Simulation summary

formula	space group	case	method	result	expt.
orthorhombic Ni₄B₃	-	-	AM05	volume per atom 8 Å3/atom	volume 8.36 Å³/atom (diffraction)
LiH	Fm3̄m, No. 225	-	HSE06	Debye temperature 1198 K	Debye temperature 1135 K (from elastic constants, from ultrasonic elastic constants)
cubic ScN	-	-	r2SCAN0	lattice parameter along the a axis 4.485 Å	a = 4.44 Å (diffraction)
Li₂ZnGe	F4̄3m, No. 216	-	RPBE	volume per atom 15 Å3/atom	volume 14.28 Å³/atom (diffraction)
B11 TiAg	-	-	B3LYP	lattice parameter along the a axis 2.942 Å; c-axis length 8.304 Å	a = 4.11 Å (tP4)
Heusler Pd₂MnSn	-	-	HSE06+D3	Mn spin magnetic moment ms 4.35 Bohr magnetons	ordered moment 4.23 μB (for Mn, magnetic and neutron diffraction study)
alpha-CoI₂	-	using the Hubbard-U-corrected r2SCAN-rVV10 structure	G0W0@r2SCAN	calculated direct band gap 2.21 eV	-
TeI4	I41/amd	-	optB86b-vdW	formation energy -0.1 eV per atom	TeI4 (phase not stated): formation enthalpy -45.18 kJ/mol (298.15 K, vapour pressure)
Cs5P5Se12	P-4	-	r2SCANh	calculated energy band gap 2.4 eV	optical gap 2.17 eV (approximate absorption edge)
Lu₅Sn₃	P6₃/mcm, No. 193	-	BLYP	lattice parameter along the a axis 8.856 Å; c-axis length 6.506 Å	-
orthorhombic ZnAs	-	-	r2SCANh	formation energy -0.2 eV per atom	-
Bi₆Cu₃S₁₀I	Pnma, No. 62	-	PBE+D3	formation energy -0.4 eV per atom	-